When C$_{14}$H$_{8}$Se$_{2}$ [P2$_{1}$/c] (P = 1.5 GPa) is calculated with rVV10, the average volume per atom is 10.5 A^3/atom. As measured, C14H8Se2 (P21/c) at ambient pressure has a volume of 12.07 Å³/atom (298 K, diffraction).

We ran DFT (PBEsol) on AlGaRh$_{4}$Sc$_{2}$ [P4/mmm] and found that its average volume per atom is 14.5 A^3/atom.

When Ni$_{5}$Fe [P4/mmm] is calculated with SevenNet-l3i5 (machine-learned potential), the average volume per atom is 11.0 A^3/atom.

When Cd$_{5}$Zn$_{2}$Hf$_{4}$ [P2/m] is calculated with SevenNet-l3i5 (machine-learned potential), the average volume per atom is 20.3 A^3/atom.

We ran PET-OMat-S (machine-learned potential) on TaNb3Ni8Cu4 [Fmm2] and found that its average volume per atom is 12.7 A^3/atom.

When Zn$_{4}$CdO$_{5}$ [Immm] (under uniaxial strain of +3% in the [010] direction) is calculated with r2SCAN meta-GGA, the average volume per atom is 10.6 A^3/atom.

When PdCo$_{2}$Si$_{2}$ [P4/mbm] (-2.4% (100) biaxial strain) is calculated with r2SCAN meta-GGA, the average volume per atom is 11.2 A^3/atom.

When TiLa$_{2}$N$_{2}$Te$_{2}$ [I4/mmm] is calculated with SCAN+rVV10, the average volume per atom is 21.3 A^3/atom.

When C$_{4}$H$_{5}$IN$_{2}$O [P-1] is calculated with r2SCAN+D3(BJ)-ATM, the average volume per atom is 12.0 A^3/atom. Experimentally, C4H5IN2O (P-1) has a volume of 12.42 Å³/atom (296 K, diffraction).

We ran HSE12 on Cd$_{4}$STe$_{3}$ [P3m1] and found that its average volume per atom is 32.7 A^3/atom.

When hafnium(IV) silicate [Pmmm] is calculated with MACE-MPA-0+D3(BJ) (machine-learned potential), the average volume per atom is 10.3 A^3/atom. When HfSiO4 (I41/amd) is measured, the volume is 10.73 Å³/atom (diffraction).

When copper(II) metavanadate [P-1] (under uniaxial strain of +2% in the [001] direction) is calculated with r2SCAN meta-GGA, the average volume per atom is 12.6 A^3/atom.

We ran rigid-ion Morse (force field) on barium metastannate [R-3] (P = 20 GPa) (remark: doubtful: it relaxed to a cell whose proportions differ from the given one's by over 8%) and found that its average volume per atom is 14.1 A^3/atom. When BaSnO3 (Pm-3m) at ambient pressure is measured, the volume is 13.87 Å³/atom (diffraction).

When HfTiAu2 [C2/m] (+3.6% uniaxial strain along [100]) is calculated with DFT (PBEsol), the average volume per atom is 17.7 A^3/atom.

We ran optPBE-vdW on Sn$_{4}$Ag$_{2}$Ni [C2/m] and found that its average volume per atom is 22.5 A^3/atom.

We ran PET-OMAD-S (machine-learned potential) on In$_{4}$GaAsSb$_{4}$ [R3m] (under uniaxial strain of +1% in the [0001] direction) and found that its average volume per atom is 32.4 A^3/atom.